DFT results

Crystal, Symmetry, Case, observed, Method, Result
YNi2Si2, I4/mmm, -, -, r2SCAN meta-GGA, density 5.89 g/cm³; energy above competing phases -60 meV/atom; cohesive energy 5.43 eV/atom; states at Fermi level 0.60 per eV per atom
calcium cobalt fluoride CaCoF6, "P-1, No. 2", -, -, r²SCAN+U, shear modulus 18 GPa; Young's modulus 42 GPa
barium gold oxide BaAuO2, "C2/m, No. 12", -, -, the RPA on the volume (on r²SCAN's orbitals), volume by the RPA 17.93 Å³ per atom
calcium pernitride, "I4/mmm, No. 139", -, -, r2SCAN meta-GGA, formation energy -0.65 eV per atom
La3PN5, "P-1, No. 2", -, -, r²SCAN+rVV10, density 6.41 g/cm³; energy above competing phases 48 meV/atom; cohesive energy 5.89 eV/atom
K2HgSiTe4, I-42m, -, -, G0W0@r²SCAN, least direct gap by G0W0 from r2SCAN 1.88 eV; excess of the least direct gap over the band gap by G0W0 from r2SCAN 0.06 eV
Mn2Fe3Ga3 intermetallic, "Pmmm, No. 47", -, -, r2SCAN meta-GGA, net magnetic moment 1.69 μB per atom
zinc-blende aluminium antimonide, -, -, "cohesive energy = 694 kJ/mol (zincblende, 298 K, atomization enthalpy from thermochemical data)", AFQMC on cohesion (with the RPA's size correction), cohesive energy by AFQMC 3.492 eV per atom; share of the cohesive energy that comes from correlation 47 %
CoSn intermetallic, "P2_13, No. 198", (201) slab, -, r2SCAN meta-GGA, work function 4.40 eV
lanthanum silicide La5Si3, "P6_3/mcm, No. 193", -, La5Si3 (I4/mcm): volume = 28.05 Å³/atom (diffraction), r2SCAN meta-GGA, volume 30.2 Å³ per atom
barium rhodium oxide Ba2RhO4, "I4/mmm, No. 139", -, -, "PBEsol+DMFT at 600 K, paramagnetic", "mass enhancement by DMFT 1.56; electronic heat capacity coefficient γ by DMFT, per formula unit 19.6 mJ/(mol K²); largest instantaneous local moment along one axis by DMFT 1.37 μB; paramagnet's largest lasting local moment along one axis by DMFT 0.45 μB; paramagnet's gap by DMFT 0.0 eV"
LiPN2, I-42d, -, -, r2SCAN meta-GGA, density 2.95 g/cm³; energy above competing phases -212 meV/atom; cohesive energy 4.60 eV/atom